Formula, Space group, Functional, Result, expt.
pyrite iron disulfide, -, optB86b-vdW, mean atomic volume 13.0 Å3/atom, volume 13.24 Å³/atom (diffraction)
zircon-type terbium vanadate, -, optB88-vdW, mean atomic volume 13.6 Å3/atom, volume 13.58 Å³/atom (diffraction)
tetragonal Ag2Y, "I4/mmm, no. 139", optB86b-vdW, mean atomic volume 21.0 Å3/atom, -
cristobalite-type boron phosphate, "I-4, no. 82", revTPSS, mean atomic volume 10.8 Å3/atom, volume 10.38 Å³/atom (diffraction)
rock-salt dysprosium arsenide, -, vdW-DF3-opt2, mean atomic volume 24.0 Å3/atom, volume 24.14 Å³/atom (diffraction)
orthorhombic Y-124 (Ba2YCu4O8), "Cmmm, no. 65", rVV10, mean atomic volume 13.9 Å3/atom, "volume 13.49 Å³/atom (295 K, diffraction)"
HgF, I4/mmm, r²SCAN0, lattice parameter a 3.664 Å; lattice parameter c 10.939 Å, "a = 3.66, c = 10.9 Å (calomel type (D3_1))"
bismuthinite (bismuth sulfide), -, OFR2, G (polycrystalline average) 17.7 GPa; isotropic modulus of elasticity E 45.1 GPa; ν_iso 0.273; C11 36.9 GPa; C12 21.2 GPa; C13 16.7 GPa, Young's modulus 41.5 GPa
monoclinic NbS2Cl2, "C2/m, no. 12", SCAN, mean atomic volume 22.4 Å3/atom, volume 21.75 Å³/atom (diffraction)
monoclinic chromium(III) chloride (CrCl3), "C2/m, no. 12", r²SCAN+rVV10, magnetic moment 0.75 μ_B/atom, "CrCl3 (rhombohedral low-temperature phase, R-3): saturation moment per atom 0.75 μB (in a saturating field, 2 K, magnetization)"
tetragonal erbium orthovanadate (ErVO4), "I41/amd, no. 141", rVV10, formation energy -3.23 eV per atom, -
γ-tungsten oxide (W18O49), -, HSE06, spin moment at the W site 0.07 μB, -
monoclinic Li2SO4·H2O, "P21, no. 4", BLYP, calculated VBM–CBM gap 5.51 eV, -
cubic barium iridate (BaIrO3), "Pm-3m, no. 221", BLYP, mean atomic volume 14.0 Å3/atom, volume 13.79 Å³/atom (diffraction)
orthorhombic barium chromate (BaCrO4), "Pnma, no. 62", r²SCAN+D4, formation energy -2.62 eV per atom, formation enthalpy -1446 kJ/mol
triclinic barium zinc pyrophosphate (BaZnP2O7), "P-1, no. 2", r²SCAN+D3, optical dielectric constant 2.87, -